Calculated properties

* NaW3Te3 [No. 176]: r2SCAN+rVV10 bulk modulus B 43 GPa
* Li3Ti5Co3Ni2Ge5 [No. 5]: r2SCAN+rVV10 bulk modulus B 156 GPa
* Na2Pd3B [No. 191]: DFT-LDA bulk modulus B 75 GPa
* Ta3Be2AlC [Fd-3m]: r2SCAN meta-GGA bulk modulus B 203 GPa
* antifluorite Be2Si: r2SCAN meta-GGA bulk modulus B 101 GPa
* Sc2PtAuSiSb [R3m]: r2SCAN meta-GGA bulk modulus B 118 GPa
* HfZrSi [No. 69]: r2SCAN meta-GGA bulk modulus B 140 GPa
* orthorhombic WO2 [No. 62]: r2SCAN meta-GGA bulk modulus B 243 GPa
* BaGe2PN5 [Pna21]: r2SCAN+rVV10 bulk modulus B 145 GPa
* Ti3AuN [No. 221]: GGA-PBEsol bulk modulus B 198 GPa
* CsMn4O8 [No. 8]: r2SCAN meta-GGA bulk modulus B 147 GPa
* GaAlSi2As2 [No. 156]: r2SCAN meta-GGA bulk modulus B 80 GPa
* GeW2O6 [No. 15]: r2SCAN+U bulk modulus B 124 GPa
* RhTe2 [Pnma]: GGA-PBEsol bulk modulus B 80 GPa
* infinite-layer CaCuO2: r2SCAN+U bulk modulus B 136 GPa [observed: bulk modulus = 96 GPa]
* MgIr2O6 [P321]: r2SCAN meta-GGA bulk modulus B 229 GPa
* Cs2MgHg2Te4 [I222]: r2SCAN+rVV10 bulk modulus B 20 GPa
* In4Sb3P [No. 25]: r2SCAN+rVV10 bulk modulus B 50 GPa
* La4Sc3AlO12 [No. 2]: r2SCAN meta-GGA bulk modulus B 170 GPa
* ZnGa2GeN4 [No. 7]: r2SCAN meta-GGA bulk modulus B 192 GPa
* AgCd2GaTe4 [No. 121]: r2SCAN+rVV10 bulk modulus B 46 GPa
* BeAl2Se4 [No. 62]: r2SCAN+rVV10 bulk modulus B 79 GPa
* MoBO3 [C2/c]: r2SCAN+U bulk modulus B 236 GPa
* Li2W4O8I3Br7 [No. 2]: r2SCAN+rVV10 bulk modulus B 22 GPa